Calculated properties

compound & symmetry & system & theory & remark & result & measured \\
\hline
RbLi4La & P6/mmm & -3% uniaxial strain along [0001] & DFT (PBEsol) & - & a-axis lattice constant 5.251 Å; c 8.591 Å; density 2.041 g cm⁻³; mean nearest-neighbor separation 3.271 Å; shortest La–neighbor distance in the first coordination shell 3.393 Å; longest La bond length in the first coordination shell 3.393 Å & - \\
CaBaF$_{4}$ & R$\bar{3}$m, No. 166 & +1.5% equibiaxial strain in (11$\bar{2}$0) & DFT (PBE) & - & calculated band gap E$_{g}$ 6.1 eV & - \\
SnVS2Se2 & - & sheet, on the lattice of SnHfS2Se2 & WC & - & magnetic moment per atom 0.1 Bohr magnetons per atom & - \\
As$_{2}$SbTe$_{2}$S & P$\bar{3}$m1, No. 164 & - & r2SCAN meta-GGA & - & density of states within about 0.2 eV of the Fermi energy 0.465 states/eV per atom & - \\
VMnCoS$_{4}$ & Imma, No. 74 & - & WC & doubtful: it includes the strain energy of another functional's geometry & E$_{f}$ -0.6 eV/atom & - \\
ZrGa & P$\bar{6}$m2, No. 187 & - & DFT (PBEsol) & - & average volume per atom 19 Å³/atom & ZrGa (I41/amd): volume 19.20 Å³/atom (diffraction) \\
SnAl$_{2}$MgO$_{6}$ & R32, No. 155 & under 4 GPa & DFT (PBEsol) & - & average volume per atom 9 Å³/atom & - \\
GaInSeTe & Cm, No. 8 & -0.75% equibiaxial strain in (100) & PET-OMAD-S+D3(BJ) (machine-learned potential) & - & strain energy per atom 0.919 meV/atom; average of the two in-plane principal stresses (tension taken as positive) -0.686 GPa & - \\